DFT results

According to PET-OMat-S (machine-learned potential), ordered Ge$_{0.75}$Si$_{0.25}$ (#156) ((0001) plane strained biaxially by +2%) has an atomic volume of 23.7 Å³/atom.

According to LAK, L12 Fe$_{3}$Ga has an atomic volume of 13.0 Å³/atom. Experiment gives it a volume of 12.45 Å³/atom (diffraction).

According to DFT-LDA, Cd3In2GaP3Se3 (Cm) has an atomic volume of 25.1 Å³/atom.

According to r2SCAN meta-GGA, In$_{4}$S$_{3}$ (#166) has an atomic volume of 23.8 Å³/atom.

At the DFT (PBEsol) level, TiVCSi (#164) shows an atomic volume of 11.8 Å³/atom.

At the r2SCAN+D3(BJ) level, HfZrSn2S8 (C2/m) shows an atomic volume of 23.0 Å³/atom.

According to vdW-DF-cx, hexagonal Sb$_{2}$Te (#164) ((10$\bar{1}$0) plane strained biaxially by +1.5%) has an atomic volume of 32.1 Å³/atom.

According to r2SCAN meta-GGA, Au$_{2}$Al (#36) has an atomic volume of 17.1 Å³/atom.

At the r2SCAN meta-GGA level, BaCu2O2 (I41/amd) shows an atomic volume of 16.5 Å³/atom. Measurements on BaCu2O2 (I41/amd) find a volume of 16.48 Å³/atom (diffraction).

At the PET-MAD-S 1.6 (machine-learned potential) level, LN-type ZnSnO$_{3}$ (+1.5% axial strain in the [1$\bar{1}$00] direction) shows an atomic volume of 11.3 Å³/atom.

At the DFT (PBEsol) level, Li2Ga2SeTe3 (C2) shows an atomic volume of 27.6 Å³/atom.

At the DFT (PBEsol) level, Mg4Zn2Te3S3 (P1) shows an atomic volume of 25.9 Å³/atom.